[vdW-DF-cx] strontium nitride hydride (Sr₂NH) in R3̄m, No. 166, uniaxially strained by +2.4% along [112̄0]: mean atomic volume = 20 A^3/atom
[PBEsol] rocksalt barium sulfide: mean atomic volume = 32 A^3/atom [experiment: volume = 32.58 Å³/atom (diffraction)]
[optB88-vdW] beryllium (Be) in P6₃/mmc, No. 194: mean atomic volume = 8 A^3/atom [experiment: volume = 8.11 Å³/atom (diffraction)]
[r2SCAN+rVV10] half-Heusler lithium zinc phosphide: mean atomic volume = 15 A^3/atom [experiment: volume = 16.08 Å³/atom (diffraction)]
[AM05] zinc selenide (ZnSe): mean atomic volume = 23 A^3/atom [experiment: volume = 22.55 Å³/atom (diffraction)]
[LDA+U] cubic spinel zinc silicate: mean atomic volume = 9 A^3/atom [experiment: Zn2SiO4 (R-3): volume = 12.52 Å³/atom (diffraction)]
[PBEsol] TiO2-II in Pbcn: mean atomic volume = 10 A^3/atom [experiment: TiO2 (P42/mnm): volume = 10.41 Å³/atom (diffraction)]
[CHGNet 0.3.0 (machine-learned potential)] delafossite silver indium oxide in R3̄m, No. 166: mean atomic volume = 15 A^3/atom [experiment: volume = 14.63 Å³/atom (diffraction)]